First-principles data

cubic CdCoGd4S8 [F-43m, No. 216]
functional: PBE+U
computed k-mesh bandgap (can be wider than the actual bandgap, values under 0.1 eV given as 0): 0.57 eV

rutile titanium(IV) oxide [P4_2/mnm, No. 136]
functional: PET-OMat-S+D3(BJ) (machine-learned potential)
volume: 10.5 Å³ per atom
lab value: volume 10.41 Å³/atom (diffraction)

rhombohedral GeN4Si2 [R3m, No. 160]
functional: PBEsol
direction-averaged hole mass mh (harmonic mean): 0.837 m₀

rhombohedral BiSb2ScTe6 [R3m, No. 160]
functional: rev-vdW-DF2
computed band gap Eg: 0.45 eV

monoclinic GeNi3PtSi3 [Pm, No. 6]
functional: PBEsol
density of states N(E) averaged over approximately EF ± 0.2 eV: 0.295 states/eV per atom

trigonal AsIn2Sb [P3m1, No. 156]
functional: PET-MAD-S 1.6 (machine-learned potential)
frequency of the lowest Γ-point optical mode (negative values denote imaginary frequencies): 33.06 cm-1

tetragonal Co8NbTi3 [P-4m2, No. 115]
functional: PET-OMat-S (machine-learned potential)
E_f: -0.27 eV/atom

tetragonal Co5Fe2 [I4/mmm, No. 139], -1% equibiaxial strain in (001)
functional: PET-OMat-S (machine-learned potential)
volume: 11.0 Å³ per atom

zinc-blende AlAs [F-43m], at 3 GPa
functional: B3PW91
computed minimum direct energy gap: 3.634 eV
lab value: AlAs (zincblende, F-43m) at ambient pressure: smallest direct gap 3.02 eV (300 K)

monoclinic Al2As5Ga2In [Cm, No. 8], -2% equibiaxial strain in (001)
functional: r²SCAN+D3(BJ)
direction-averaged hole mass mh (harmonic mean): 0.192 m₀

hexagonal As2CCa2Sc2 [P-6m2, No. 187], lattice parameters set to Sr2Sc2CAs2 values
functional: PBEsol
mean nearest-neighbour distance: 2.666 Å
⟨d⟩ from the Ca site to its 4 NNs: 2.905 Å

TaNbN2 [P3m1]
functional: MACE-MPA-0 (machine-learned potential)
second-order elastic constant C44: 42.01 GPa

cubic Cu2Ni [Fm-3m, No. 225]
functional: RPBE
isotropic shear modulus μ (Hill approximation): 2.66 GPa
VRH-averaged elastic modulus E: 7.91 GPa
second-order elastic constant C11: 126.0 GPa
second-order elastic constant C12: 124.0 GPa
second-order elastic constant C44: 4.97 GPa
Hill-averaged Poisson ratio: 0.489

rhombohedral Ge3Si [R3m, No. 160], applied [0001]–[11-20] shear of +2.4%
functional: PBE
remark: doubtful: the gap is so narrow that the bands may be crossed or inverted
computed band gap Eg: 0.14 eV

trigonal O9Pb3Ti2Zr [P-3m1, No. 164]
functional: MACE-MPA-0 (machine-learned potential)
volume: 13.5 Å³ per atom

orthorhombic Ge4PbSi2Sn [Fmm2, No. 42], ε_biax = -4.5% in the (001) plane, all other strains zero
functional: PET-MAD-S 1.6 (machine-learned potential)
E(ε) − E(0): 49.26 meV/atom
average in-plane stress (tensile positive): -7.497 GPa

rhombohedral Bi2FeO6Ru [R3, No. 146]
functional: PET-OMat-S (machine-learned potential)
frequency of the lowest Γ-point optical mode (negative values denote imaginary frequencies): 84.38 cm-1

rhombohedral Hf3MnNbTa [R3m, No. 160]
functional: PBE
density of states N(E) averaged over approximately EF ± 0.2 eV: 0.814 states/eV per atom

monoclinic Hg2SSe [Cm, No. 8], +0.8% equibiaxial strain in (010)
functional: PBEsol
volume: 27.3 Å³ per atom

trigonal SSeZn2 [P3m1, No. 156]
functional: LDA
computed band gap Eg: 1.50 eV

tetragonal Fe2Mn2Ni [I4mm, No. 107]
functional: PBEsol
remark: not the ground state
density of states N(E) averaged over approximately EF ± 0.2 eV: 1.526 states/eV per atom
spin polarisation of the electronic states near the Fermi level: -19.18 %
largest local magnetic moment (spin contribution): 2.476 Bohr magnetons

MgHfO3 [I4/mcm]
functional: PBE
E_f: -2.82 eV/atom

tetragonal AgCl3Cu2 [I-4m2, No. 119]
functional: PBEsol
remark: doubtful: the gap is so narrow that the bands may be inverted
direction-averaged hole mass mh (harmonic mean): 0.531 m₀

trigonal Al3NP2 [P3m1, No. 156], -1.5% equibiaxial strain in (0001)
functional: PBE
remark: doubtful: the smearing may have much effect on the result; without LO-TO splitting
highest phonon wavenumber at q = 0 (without LO–TO splitting): 656 cm-1

Bi2Te3, sheet, +2% biaxial strain in its plane
functional: SCAN
EA: 4.79 eV

tetragonal hafnium zirconate (HfZrO4) [P-4m2, No. 115]
functional: r2SCAN
remark: doubtful
direction-averaged hole mass mh (harmonic mean): 1.306 m₀

orthorhombic GeSe2Sn [Pmc2_1, No. 26], +1.5% equibiaxial strain in (001)
functional: LDA
computed minimum direct energy gap: 0.810 eV

Ni4SeTe3 [P-6m2]
functional: AM05
volume: 17.3 Å³ per atom

hexagonal mercury(II) sulfide (HgS) [P6_3mc, No. 186]
functional: PET-OMat-S (machine-learned potential)
second-order elastic constant C44: 14.28 GPa
Hill-averaged Poisson ratio: 0.344
longitudinal sound speed in the polycrystalline material: 3.125 km s⁻¹
transverse acoustic velocity vT in polycrystalline form: 1.523 km s⁻¹
θD^el: 169.8 K
lab value: HgS (cinnabar, P3121): longitudinal speed of sound 2.4 km/s, transverse speed of sound 1.27 km/s; HgS (phase not stated): Debye temperature 152 K (calorimetric, extrapolated to 0 K)

orthorhombic NbP2Ta [Imm2, No. 44], +2.4% equibiaxial strain in (010)
functional: PBE
frequency of the lowest Γ-point optical mode (negative values denote imaginary frequencies): 149.7 cm-1

trigonal Bi2Sn3 [P-3m1, No. 164], lattice parameters set to Pb3Bi2 values
functional: PBEsol
remark: without LO-TO splitting
highest phonon wavenumber at q = 0 (without LO–TO splitting): 97 cm-1

rhombohedral Al5Co [R-3c, No. 167]
functional: EAM (force field)
remark: without LO-TO splitting
highest phonon wavenumber at q = 0 (without LO–TO splitting): 314 cm-1